DFT results

Formula; Symmetry; System; Theory; Remark; Result; experimental value
calcium tungsten oxide (CaWO4); I41/a; -; PET-OMAD-S (machine-learned potential); -; volume 12.8 A^3/atom; volume = 13.04 Å³/atom (298 K, diffraction)
tungsten molybdenum vanadium sulfide (W2MoVS8); Pmm2; Nb_W center (site 2 of 2), 1 of 4 replaced; LDA; doubtful: it includes the strain energy of another functional's geometry; substitution energy -0.60 eV; -